Computed values

W4S5Te3 (space group P3m1) was studied in vdW-DF-cx, where its computed band gap equals 0.0 eV.
Within BLYP, rhombohedral IrAl5 (space group R-3c, #167) is found to have a DOS within ~0.4 eV of EF of 0.412 states/eV per atom.
Within PBE+D3(BJ), hexagonal InS (indium monosulfide) (space group P63/mmc, #194) (NiAs-type starting geometry) is found to have an average volume per atom of 22 Å^3/atom. In the lab, InS (Pnnm) shows a volume of 23.29 Å³/atom (diffraction).
ThCr2Si2-type PrCo2Si2 ((001) biaxial strain, ε = -0.8%) was studied in PBE (remark: doubtful), where its spin polarization near the Fermi level equals 48.37 %.
Within PET-OMat-S (machine-learned potential), TaNb2C3 (space group C2/m) (remark: without LO-TO splitting) is found to have a highest-frequency Γ mode without LO–TO splitting of 702 1/cm.
Within PBEsol, hexagonal PbMnS3 (space group P63mc, #186) is found to have a maximum local spin moment of 2.666 μ_B.
Within PBE, orthorhombic ordered Hf0.25Zr0.75O2 (space group Pmm2, #25) ((100) biaxial strain, ε = +0.8%) is found to have a conduction-band effective mass of 0.84 m0.
Within PBEsol, ScAsO4 (space group I-4) is found to have a computed direct gap Eg,dir of 4.658 eV.
tetragonal MgO (magnesium oxide) (space group P42/mnm, #136) (uniaxial [001] strain of -1%) was studied in PBE0@PBE, where its computed direct gap Eg,dir equals 5.844 eV. In the lab, unstrained MgO (Fm-3m) shows a band gap of 8.0 eV (probably optical gap).
Within vdW-DF2, γ-silicon nitride is found to have an average volume per atom of 9 Å^3/atom. Measurements on Si3N4 (P63/m) find a volume of 10.39 Å³/atom (200 K, diffraction).
Within PBEsol, CaCu5-type YCo5 is found to have an average volume per atom of 13 Å^3/atom. Experiment gives it a volume of 13.88 Å³/atom (diffraction).
orthorhombic TaNbAsP (space group Imm2, #44) ((001) biaxial strain, ε = +0.75%) was studied in PBE (remark: doubtful: the average over energy may be far from the value at the Fermi level itself, and can even change the other way), where its DOS within ~0.2 eV of EF equals 0.173 states/eV per atom.
orthorhombic ordered W0.75Mo0.25S2 (space group Imm2, #44) (uniaxial [100] strain of -1.5%) was studied in PBE+D3(BJ), where its computed direct gap Eg,dir equals 1.479 eV. Measurements on W0.75Mo0.25S2 (alloy, P63/mmc) find an optical gap of 1.9 eV (1 layer, reflectance contrast at room temperature).
Within PET-OMAD-S (machine-learned potential), NbSiC2 (space group P3m1) is found to have an E_f of 0.0 eV/atom.
trigonal MoVS2Se2 (space group P3m1, #156) was studied in PBEsol (remark: doubtful: it includes the strain energy of another functional's geometry), where its E_f equals -0.8 eV/atom.
monoclinic PtSn3S5Se3 (space group Pm, #6) was studied in r2SCANh, where its computed band gap equals 1.2 eV.
Within PBE, orthorhombic ordered Hg0.5Zn0.5O (space group Cmmm, #65) is found to have a lattice parameter a of 8.051 Å, a lattice constant b of 9.286 Å, a cell length c of 3.393 Å, a theoretical density of 7.803 g/cm^3, an average nearest-neighbour interatomic distance of 2.062 Å and a minimum first-shell coordination distance d_min of Zn of 1.983 Å.
tetragonal Al3AsSb2 (space group I-4m2, #119) was studied in SCAN, where its E_f equals -0.3 eV/atom.
GaAlO3 (space group R3m) was studied in PBE, where its computed direct gap Eg,dir equals 2.810 eV. Experimentally, GaAlO3 (alloy, R-3c) has a band gap of 6.45 eV (film, XPS energy-loss onset).
Within PBE, ScIn2GaO6 (space group R3) is found to have an E_f of -2.1 eV/atom.
Within HSE06, tetragonal SnS2 (tin disulfide) (space group I-42d, #122) is found to have a computed direct gap Eg,dir of 3.015 eV. As measured, SnS2 (CdI2 type, P-3m1) has a smallest direct gap of 2.88 eV (single crystal, forbidden direct transitions, optical absorption).
Within PBE, hexagonal ReMoO6 (space group P6/mmm, #191) is found to have an E_f of -1.7 eV/atom.
orthorhombic SnGeSi2O8 (space group Cmm2, #35) ((001) biaxial strain, ε = -3%) was studied in r2SCAN, where its longest O–neighbour distance in the first coordination sphere equals 2.164 Å and its strain perpendicular to the (001) plane equals 1.937 %.
Within PET-OMAD-S+D3(BJ) (machine-learned potential), monoclinic ZrPtS4 (space group P2/m, #10) (remark: without LO-TO splitting) is found to have a highest-frequency Γ mode without LO–TO splitting of 352 1/cm.